YGe3 (space group Cmcm), ε_[010] = +2%, uniaxial / DFT (PBEsol) / volume 20.2 Å³ per atom
TaMoIr2 (space group Cmmm) / PET-OMAD-S (machine-learned potential) / volume 15.0 Å³ per atom
Ba3MgAg2 (space group P4/mmm) / HSE06 hybrid DFT / volume 37.7 Å³ per atom
AuGeSb (space group P2_13) / DFT (PBEsol) / volume 21.8 Å³ per atom
Ti2As3S (space group P4mm) / r2SCAN meta-GGA / volume 16.8 Å³ per atom
BeCu2GeTe4 (space group I-4) / r2SCAN meta-GGA / volume 25.6 Å³ per atom
Mg3RhAg2 (space group P4/mmm) / vdW-DF / volume 18.1 Å³ per atom
LiInSi2O6 (space group C222) / MACE-MPA-0+D3(BJ) (machine-learned potential) / volume 14.5 Å³ per atom [measured: LiInSi2O6 (C2/c): volume 11.19 Å³/atom (diffraction)]